r2SCAN+rVV10 predicts that trigonal CsRbPtGe in P3m1 has an E_form of -0.3 eV atom⁻¹.

DFT-r2SCAN gives monoclinic WAs₂ in C2/m an E_form of -0.1 eV atom⁻¹.

HSE06+D3 predicts that orthorhombic YSeF in Pmmn has an E_form of -3.0 eV atom⁻¹.

optB86b-vdW predicts that LiGaP2S6 in P312 has an E_form of -0.6 eV atom⁻¹.

DFT-r2SCAN predicts that monoclinic Ca₃V₂O₈ in C2/m has an E_form of -3.1 eV atom⁻¹. Experimentally, Ca3V2O8 (R3c) has a formation enthalpy of -3782.5 kJ/mol (298 K).

r2SCAN+rVV10 gives triclinic TlBiF₈ in P1 an E_form of -2.0 eV atom⁻¹.

DFT-r2SCAN predicts that Ni12Sn3Te2 in Cmmm has an E_form of -0.1 eV atom⁻¹.

r2SCAN+rVV10 gives AgBiI4 in P2/m an E_form of -0.4 eV atom⁻¹.

DFT-r2SCAN gives Au2Re3Se6 in C2/c an E_form of -0.3 eV atom⁻¹.

DFT-r2SCAN gives tetragonal BaRu₂Ge₂ in I4/mmm an E_form of -0.5 eV atom⁻¹.

r2SCAN+rVV10 gives trigonal SnSe₂ in P3̄c1 an E_form of -0.4 eV atom⁻¹. In experiments on SnSe2 (P-3m1), the formation enthalpy is -121.34 kJ/mol.

DFT-PBE predicts that cubic YB₆ in Pm3̄m has an E_form of -0.4 eV atom⁻¹.

DFT-r2SCAN gives AcAlO3 in Pm-3m an E_form of -3.6 eV atom⁻¹.

optB86b-vdW gives layered monoclinic GeSe₂ an E_form of -0.2 eV atom⁻¹. As measured, it has a formation enthalpy of -102 kJ/mol (by combustion calorimetry in fluorine).

r2SCAN+rVV10 gives TlZnCl3 in Pnma an E_form of -1.3 eV atom⁻¹.

DFT-r2SCAN predicts that hexagonal BaGeSi₃O₉ in P6̄c2 has an E_form of -2.9 eV atom⁻¹.

DFT-r2SCAN gives tetragonal Cs₂GaF₅ in P4/mmm an E_form of -3.1 eV atom⁻¹.

DFT-HSE06 predicts that tetragonal La₁₆Cu₁₅HgO₁₅S₁₆F in I4̄ has an E_form of -2.2 eV atom⁻¹.

DFT-r2SCAN predicts that rhombohedral Na₃NO₄ in R3c has an E_form of -1.1 eV atom⁻¹.

DFT-r2SCAN gives NdLuNi2C4 in Amm2 an E_form of -0.4 eV atom⁻¹.

rev-vdW-DF2 predicts that rhombohedral PbAc₂I₂ in R3̄m has an E_form of -1.1 eV atom⁻¹.

DFT-r2SCAN gives tetragonal LaRhGe in P4/nmm an E_form of -0.9 eV atom⁻¹.

DFT-r2SCAN predicts that tetragonal BaRh₂B₂H in I4/mmm has an E_form of -0.5 eV atom⁻¹.

DFT-r2SCAN gives triclinic Nd₃AlTi₃O₁₂ in P1 an E_form of -3.5 eV atom⁻¹.